DFT results

PCl3 (space group P63) by DFT (LDA) => lowest optical phonon at the zone centre (negative if imaginary) 82.89 cm⁻¹
monoclinic W2PtNi (space group C2/m) by MACE-MPA-0 (machine-learned potential) => bulk modulus 268 GPa
monoclinic Pt2IrAg (space group C2/m), cell parameters taken from Ru2IrAg by DFT-PBEsol => mean distance to the nearest neighbour 2.688 Å, mean distance from the Pt site to its 12 nearest neighbours 2.724 Å
Lu4CoSn8 (space group Pmm2), -0.5% biaxial strain in the (001) plane by DFT-r2SCAN => lattice constant a 4.318 Å, lattice constant b 4.332 Å, lattice constant c 16.54 Å, density 9.170 g/cm³, mean distance to the nearest neighbour 2.872 Å, shortest distance from Sn to its first shell of neighbours 2.417 Å
h-boron nitride by DFT-PBEsol => computed band gap 3.44 eV; vs measured: band gap = 6.0 eV (hexagonal, direct)
orthorhombic BaSnZr2O6 (space group Pmm2), -3.6% (010) biaxial strain by DFT-r2SCAN => mean electron mass 0.85 m_e
cubic tin telluride, +1% (001) biaxial strain by DFT-PBEsol => volume 31.6 Å³/atom; vs measured: unstrained SnTe (Fm-3m): volume = 31.45 Å³/atom (diffraction)
monoclinic VMoGe4 (space group P21/m), uniaxial strain ε = -2% along [100] by DFT-PBE => computed band gap 0.00 eV
Al6PAs3Sb2 (space group P3m1) by SevenNet-l3i5 (machine-learned potential) => volume 25.1 Å³/atom
FePtNi4 (space group P3m1), -0.5% biaxial strain in the (0001) plane by DFT-PBEsol => strain normal to the (0001) plane 0.378 %
tetragonal C5SnN8 (space group I-4) by HSE06@PBE => computed band gap 2.10 eV
orthorhombic Cd3PAs (space group Cmme) by DFT-PBE => energy of formation 0.10 eV/atom